Lu6TeO12 (space group R-3)
functional: hybrid DFT (HSE06)
cell volume per atom: 13 Å3/atom

Zn2(BF4)As (space group C2)
functional: r2SCAN+rVV10
cell volume per atom: 16 Å3/atom

CsUO<sub>3</sub> (space group Pm-3m)
functional: DFT (r2SCAN)
cell volume per atom: 17 Å3/atom

Li<sub>16</sub>Al<sub>4</sub>SiTe<sub>12</sub> (space group I23)
functional: hybrid DFT (HSE06)
cell volume per atom: 24 Å3/atom

BaNb<sub>2</sub>Si<sub>4</sub>O<sub>14</sub> (space group Cmm2)
functional: DFT (r2SCAN)
cell volume per atom: 15 Å3/atom

cubic Sr2TiMoO6 (space group Fm-3m, cubic)
functional: DFT (r2SCAN)
cell volume per atom: 12 Å3/atom

Ga<sub>3</sub>AlP<sub>4</sub> (space group P-43m)
functional: hybrid DFT (HSE06)
cell volume per atom: 20 Å3/atom

MgRu2Ir3 (space group P4mm)
functional: DFT (r2SCAN)
cell volume per atom: 14 Å3/atom

SiN<sub>2</sub>S<sub>3</sub>O<sub>14</sub> (space group P321)
functional: rev-vdW-DF2
cell volume per atom: 15 Å3/atom

Ca<sub>7</sub>LuPd<sub>8</sub> (space group Pm-3m)
functional: DFT (r2SCAN)
cell volume per atom: 21 Å3/atom

InAlSb<sub>2</sub> (space group R3m)
functional: r2SCAN+rVV10
cell volume per atom: 32 Å3/atom

LuPd<sub>2</sub>Au<sub>2</sub> (space group Cmmm)
functional: DFT (r2SCAN)
cell volume per atom: 17 Å3/atom

MgSi<sub>2</sub>B<sub>2</sub> (space group P-3m1)
functional: DFT (LDA)
cell volume per atom: 12 Å3/atom

Nb<sub>3</sub>Si<sub>2</sub> (space group P4/mbm)
functional: DFT (r2SCAN)
cell volume per atom: 16 Å3/atom

Li<sub>3</sub>Mn<sub>3</sub>Sn<sub>2</sub> (space group Pn-3m)
functional: DFT (r2SCAN)
cell volume per atom: 17 Å3/atom

LaCu<sub>2</sub>Be<sub>2</sub>C (space group I4/mmm)
functional: DFT (r2SCAN)
cell volume per atom: 14 Å3/atom

ZnBe<sub>4</sub>(CN<sub>2</sub>)<sub>5</sub> (space group P4<sub>2</sub>/mmc)
functional: r2SCANh
cell volume per atom: 15 Å3/atom

NiSn<sub>2</sub> (space group Fm-3m)
functional: DFT (r2SCAN)
cell volume per atom: 20 Å3/atom

HfTi<sub>2</sub>Nb<sub>4</sub>Mo (space group R3m)
functional: DFT (r2SCAN)
cell volume per atom: 18 Å3/atom

BeSi<sub>4</sub>C<sub>4</sub> (space group R3m)
functional: DFT (r2SCAN)
cell volume per atom: 10 Å3/atom

CsAsO<sub>3</sub> (space group Pna2<sub>1</sub>)
functional: DFT (r2SCAN)
cell volume per atom: 22 Å3/atom

Cs2Pd3SnSe6 (space group R-3m)
functional: r2SCAN+rVV10
cell volume per atom: 28 Å3/atom

CrMoN<sub>4</sub> (space group Pmmn)
functional: DFT (r2SCAN)
cell volume per atom: 9 Å3/atom

perovskite EuTiO<sub>3</sub> (space group Pm-3m)
functional: DFT (r2SCAN)
cell volume per atom: 12 Å3/atom
measured: volume 11.91 Å³/atom (diffraction)